First-principles data

When the (010) GeSb<sub>2</sub>SnTe<sub>5</sub> surface (Cm) (6.2-Å-thick slab) is calculated with HSE06, the calculated band gap is 1.1 eV.

When the (110) ordered Mg<sub>0.5</sub>Zn<sub>0.5</sub>O surface (P4/mmm) (6.4-Å-thick slab) is calculated with vdW-DF-C09, the electron affinity is 3.2 eV.

We ran HSE06 on a 2D form of BN (P-6m2) (N = 4 layers) (remark: doubtful) and found that its electron affinity is 0.9 eV. In the lab, BN (cubic, F-43m) shows an electron affinity of -0.3 eV.

We ran r²SCAN on a 2D form of HfSe<sub>4</sub>Ta (biaxially strained in-plane by -3%) and found that its work function is 4.9 eV.

We ran PBE on SrAl2Si2 (P-3m1) and found that its volume is 23 Å³/atom.

When the (010) Be<sub>3</sub>SSe<sub>2</sub>TeZn surface (Cm) (3.8-Å-thick slab) is calculated with r2SCAN+D4, the ionization energy is 5.7 eV.

We ran PBEsol on the (11-20) NiSi<sub>2</sub> surface (P-3m1) (4.3-Å-thick slab) and found that its calculated band gap is 0.0 eV.

When the (11-20) AlIn<sub>2</sub>PSb<sub>2</sub> surface (P3m1) (6.5-Å-thick slab) is calculated with LDA, the electron affinity is 4.8 eV.

When FeCoAs2 (Pmn21) is calculated with MACE-MPA-0 (machine-learned potential), the lowest optical phonon at the zone centre (negative if imaginary) is 123.0 cm⁻¹.

When a Va<sub>Ti</sub><sup>×</sup> center in δ-NTi (N-rich environment, 32 atoms per supercell) is calculated with LAK (remark: doubtful: it includes the strain energy of another functional's geometry), the formation energy is -1.1 eV.

We ran SevenNet-0+D3(BJ) (machine-learned potential) on Se substituting for P in Al2AsP (P-4m2) (1 in 8) and found that its substitution energy is -0.3 eV.

We ran r²SCAN on Nb<sub>5</sub>O<sub>15</sub>Ta (P1) and found that its formation energy is -2.9 eV/atom.

When MgCdZn2Si2O8 (C2/m) is calculated with PBE+D3(BJ), the calculated band gap is 2.3 eV.

We ran rVV10 on a sheet of ScNbSe4 (P2/m) (2 layers) and found that its work function is 5.7 eV.

We ran PBE on CaSb<sub>2</sub>Zn<sub>2</sub> (P-3m1) and found that its lattice constant a is 4.495 Å and its lattice constant c is 7.477 Å. As measured, it has a = 4.441, c = 7.464 Å (diffraction).

We ran PBEsol on a Va<sub>O</sub><sup>×</sup> center (site 2 of 2) in BaO<sub>2</sub> (Pnma) (supercell size: 24 atoms) and found that its calculated widest gap near the Fermi level is 3.273 eV and its calculated gap between filled and empty levels is 3.273 eV.

When H substituting for O in ThO2 (Fm-3m) (1 in 16) is calculated with HSE06, the calculated widest gap near the Fermi level is 5.335 eV, the calculated gap between filled and empty levels is 0.000 eV, the net spin moment of the cell is 1 μB and the largest spin moment on one atom is 0.040 μB. When undoped ThO2 (Fm-3m) is measured, the band gap is 5.75 eV.

We ran MACE-MPA-0 (machine-learned potential) on an In<sub>Sn</sub> center in As<sub>2</sub>CdSn (R-3m) (1 of 7 replaced) and found that its substitution energy is 0.1 eV.

We ran r²SCAN on a C<sub>N</sub> center (site 2 of 6) in Ga<sub>5</sub>InN<sub>6</sub> (P3m1) (16.7% C substitution) (remark: doubtful) and found that its net spin moment of the cell is 0.148 μB and its largest spin moment on one atom is 0.046 μB.

When Ge<sub>2</sub>Hf<sub>2</sub>NiPt (R3m) is calculated with PBE (remark: doubtful: it includes the strain energy of another functional's geometry), the formation energy is -0.8 eV/atom.

When the (100) B-phase O<sub>2</sub>V surface (17.2-Å-thick slab) is calculated with PBEsol, the work function is 4.6 eV. As measured, O2V (P21/c) has a work function of 4.81 eV.

When a Te<sub>Bi</sub><sup>×</sup> center (site 1 of 3) in a sheet of Bi<sub>3</sub>SbTe<sub>6</sub> (20-atom cell, μ<sub>i</sub> = μ<sub>i</sub>(pure element)) is calculated with PET-OMat-S (machine-learned potential), the formation energy is 1.1 eV.

When a Va<sub>Pt</sub><sup>×</sup> center in orthorhombic PtSi (supercell size: 32 atoms) is calculated with PBEsol, the mean outward shift of the defect site's first shell of neighbours is -0.104 Å and the largest shift of a host atom is 0.235 Å.

When the (010) ReSb<sub>4</sub> surface (P-1) (19.4-Å-thick slab) is calculated with PBEsol, the surface energy is 0.6 J/m2.

When InAlAsSb (P3m1) is calculated with PBEsol, the lattice constant a is 4.318 Å, the lattice constant c is 7.083 Å, the density is 4.915 g/cm³, the mean distance to the nearest neighbour is 2.558 Å and the shortest distance between two atoms is 2.466 Å.

We ran PBEsol on a Va<sub>N</sub><sup>×</sup> center (next to 3 Al, 2 In and 1 Sc) in ordered Sc<sub>0.25</sub>In<sub>0.25</sub>Al<sub>0.5</sub>N (P2/m) (32-atom cell, μ<sub>i</sub> = μ<sub>i</sub>(pure element)) and found that its formation energy is 3.0 eV.

When the (110) CdGa<sub>2</sub>PdSr surface (P4/nmm) (8.8-Å-thick slab) is calculated with PBEsol, the surface energy is 1.0 J/m2.

We ran PBE+D3(BJ) on a sheet of ZrTiTe4 (P2/m) (2 layers) and found that its mean distance to the nearest neighbour is 2.796 Å, its height between the outermost atoms is 10.17 Å and its mean spacing of the layers is 6.516 Å.

When HfO<sub>4</sub>Sn (I4<sub>1</sub>/amd) is calculated with PBE, the density is 7.545 g/cm³, the mean distance to the nearest neighbour is 1.983 Å, the lattice constant a is 6.804 Å, the lattice constant c is 6.868 Å and the mean distance from Sn to its 4 nearest neighbours is 1.958 Å.

We ran PBEsol on a Cl<sub>C</sub> center in zeta-Fe2N-type CW<sub>2</sub> (1 of 8 replaced) and found that its lattice constant a is 4.693 Å, its lattice constant b is 6.165 Å, its lattice constant c is 5.287 Å, its mean distance from the doped site to its 6 nearest neighbours is 2.347 Å and its change in volume per atom is 3.662 %.

We ran vdW-DF-cx on the (010) surface of Ru2PAs (Pmc21) (19.4 Å film) (remark: doubtful: it includes the strain energy of another functional's geometry) and found that its surface energy is 2.4 J/m2.

When the (010) Al<sub>2</sub>As<sub>3</sub>Ga surface (Imm2) (12.2-Å-thick slab) is calculated with RPBE (remark: doubtful: it includes the strain energy of another functional's geometry), the surface energy is 0.7 J/m2.